DFT results

ordered Cd0.25Zn0.75S (No. 156) was studied in GGA-PBE, where its volume equals 21.6 Å^3/atom. Within GGA-PBE, rocksalt PbSe is found to have a volume of 30.4 Å^3/atom. Experiment gives it a volume of 28.67 Å³/atom (298 K, diffraction). YInAlN3 (No. 4) was studied in SevenNet-l3i5 (machine-learned potential), where its volume equals 14.6 Å^3/atom. ordered InP0.2Sb0.8 (No. 160) (-2.25% uniaxial deformation along [0001]) was studied in GGA-PBE, where its volume equals 34.0 Å^3/atom. Within PBE+D3, Cd7HgSe6Te2 (No. 38) is found to have a volume of 30.5 Å^3/atom. Within SevenNet-l3i5 (machine-learned potential), Li2TaNbO6 (No. 25) is found to have a volume of 12.9 Å^3/atom. Within r2SCAN+rVV10, MgCdHgS3 (P3m1) is found to have a volume of 24.4 Å^3/atom. Hf2Zr3O10 (I4/mmm) (+1.5% biaxial strain in the (001) plane) was studied in SevenNet-l3i5 (machine-learned potential), where its volume equals 11.5 Å^3/atom. Within SevenNet-0 (machine-learned potential), EuGa3Al (No. 107) (+0.8% uniaxial deformation along [001]) is found to have a volume of 21.1 Å^3/atom. MnFePtNi (No. 47) was studied in SevenNet-l3i5 (machine-learned potential), where its volume equals 12.7 Å^3/atom. Within r²SCAN, MgIr2Al (No. 225) is found to have a volume of 13.9 Å^3/atom. MoFeP (No. 62) was studied in GGA-PBEsol, where its volume equals 11.8 Å^3/atom.